DFT results

DFT (PBEsol) gives Ba1 Pd2 Sb2 in P4/mmm a lowest optical phonon frequency at Γ (imaginary shown as negative) of 49.44 cm^-1. DFT (PBEsol) predicts that alpha-germanium(IV) nitride has a lowest optical phonon frequency at Γ (imaginary shown as negative) of 111.3 cm^-1, an average ε<sub>∞</sub> of 5.193, a zero-frequency electronic refractive index (directional average) of 2.279 and a refractive index difference n<sub>e</sub> − n<sub>o</sub> of -0.011. In experiments on Ge3N4 (Fd-3m), the refractive index is 2.4 (Brillouin scattering combined with laser ultrasonics). EAM (force field) gives Al4 Ni1 Pt3 in R3 ((0001)-plane biaxial strain: +1%, cell clamped out of plane) a lowest optical phonon frequency at Γ (imaginary shown as negative) of 48.74 cm^-1. MACE-MPA-0 (machine-learned potential) predicts that C1 Mo1 N1 Nb1 in R3m has a lowest optical phonon frequency at Γ (imaginary shown as negative) of -57.80 cm^-1. SevenNet-l3i5+D3(BJ) (machine-learned potential) predicts that WZ aluminum arsenide ((10-10)-plane biaxial strain: -3%, cell clamped out of plane) has a lowest optical phonon frequency at Γ (imaginary shown as negative) of 60.46 cm^-1. PET-MAD-S 1.6+D3(BJ) (machine-learned potential) predicts that Al1 B1 N2 in P-6m2 has a lowest optical phonon frequency at Γ (imaginary shown as negative) of -157.3 cm^-1. MACE-MPA-0 (machine-learned potential) gives Al1 Ga2 P3 in I-4m2 a lowest optical phonon frequency at Γ (imaginary shown as negative) of 91.12 cm^-1. DFT (PBEsol) predicts that w-boron nitride in P6<sub>3</sub>mc (-1% [0001] uniaxial strain) has a lowest optical phonon frequency at Γ (imaginary shown as negative) of 468.5 cm^-1 and an average ε<sub>∞</sub> of 4.631. Experiment gives unstrained BN (zincblende, F-43m) an electronic permittivity of 4.46 (300 K). PET-OMat-S (machine-learned potential) predicts that Pd2CoNiO4 in P2/m has a lowest optical phonon frequency at Γ (imaginary shown as negative) of 111.1 cm^-1. PET-OMat-S+D3(BJ) (machine-learned potential) predicts that AlB3N2P2 in Imm2 has a lowest optical phonon frequency at Γ (imaginary shown as negative) of 32.87 cm^-1. DFT (PBEsol) predicts that wurtzite HgTe in P63mc (+1.5% biaxial strain in the (11-20) plane) has a lowest optical phonon frequency at Γ (imaginary shown as negative) of 19.07 cm^-1. PET-OMat-S (machine-learned potential) predicts that Cd1 Pb1 Pt1 in Imma has a lowest optical phonon frequency at Γ (imaginary shown as negative) of -46.80 cm^-1. DFT (PBEsol) gives N2 Ti1 Zr1 in P4/mmm a lowest optical phonon frequency at Γ (imaginary shown as negative) of 225.5 cm^-1. PBE+D3(BJ) predicts that indium monotelluride (InTe) in C2/m (ε<sub>biax</sub> = -4.5% in the (001) plane) has a lowest optical phonon frequency at Γ (imaginary shown as negative) of 50.10 cm^-1. DFT (PBEsol) predicts that Al2 Ge1 O7 Si1 in Cm has a lowest optical phonon frequency at Γ (imaginary shown as negative) of -46.07 cm^-1. DFT (LDA) gives hexagonal zinc(II) selenide a lowest optical phonon frequency at Γ (imaginary shown as negative) of 47.68 cm^-1. MACE-MPA-0 (machine-learned potential) predicts that a sheet of vanadium disulfide (VS<sub>2</sub>) has a lowest optical phonon frequency at Γ (imaginary shown as negative) of 183.4 cm^-1. DFT (PBEsol) gives Ge2 O8 Sn1 Ti1 in Cmmm (same cell size and shape as HfSnGe<sub>2</sub>O<sub>8</sub>) a lowest optical phonon frequency at Γ (imaginary shown as negative) of 120.1 cm^-1, an average ε<sub>∞</sub> of 5.494 and a zero-frequency electronic refractive index (directional average) of 2.344. DFT (PBE) predicts that Be1 S2 Zn1 in P3m1 (ε<sub>biax</sub> = -1.5% in the (0001) plane) has a lowest optical phonon frequency at Γ (imaginary shown as negative) of 109.4 cm^-1 and an average ε<sub>∞</sub> of 5.586. MEAM (force field) predicts that Mn2FeNi9 in Cmmm has a lowest optical phonon frequency at Γ (imaginary shown as negative) of 110.1 cm^-1. GFN1-xTB (tight binding) predicts that Si7 Sn3 in Imm2 has a lowest optical phonon frequency at Γ (imaginary shown as negative) of 20.79 cm^-1. PET-OMat-S (machine-learned potential) predicts that C1 Ge1 Pb6 in Cm has a lowest optical phonon frequency at Γ (imaginary shown as negative) of 24.37 cm^-1. MACE-MPA-0 (machine-learned potential) predicts that La1 Nb1 O6 Sr2 in P4/mmm has a lowest optical phonon frequency at Γ (imaginary shown as negative) of -299.6 cm^-1. DFT (PBEsol) predicts that C2 Cr1 Ti1 in R-3m (-3.6% strain along [0001], no Poisson relaxation) has a lowest optical phonon frequency at Γ (imaginary shown as negative) of 210.6 cm^-1. DFT (LDA) predicts that Bi1 Sb1 Se3 in R3m has a lowest optical phonon frequency at Γ (imaginary shown as negative) of 52.74 cm^-1. PET-MAD-S 1.6 (machine-learned potential) predicts that F3 In4 N3 in C2 has a lowest optical phonon frequency at Γ (imaginary shown as negative) of 101.7 cm^-1. r2SCAN+D3(BJ) predicts that a sheet of boron arsenide (BAs) has a lowest optical phonon frequency at Γ (imaginary shown as negative) of 194.3 cm^-1. SevenNet-l3i5 (machine-learned potential) predicts that GeZr2O6 in C222 has a lowest optical phonon frequency at Γ (imaginary shown as negative) of 37.71 cm^-1. PET-OMAD-S (machine-learned potential) predicts that wurtzite indium(III) arsenide (ε<sub>biax</sub> = -3% in the (0001) plane) has a lowest optical phonon frequency at Γ (imaginary shown as negative) of 36.65 cm^-1. SevenNet-l3i5 (machine-learned potential) predicts that ScAl3O6 in R3 has a lowest optical phonon frequency at Γ (imaginary shown as negative) of 238.9 cm^-1. PET-OMAD-S (machine-learned potential) predicts that hexagonal LiZnSb in P63mc has a lowest optical phonon frequency at Γ (imaginary shown as negative) of 60.39 cm^-1. GFN1-xTB (tight binding) gives Al1 In4 P5 in R3m a lowest optical phonon frequency at Γ (imaginary shown as negative) of 34.74 cm^-1.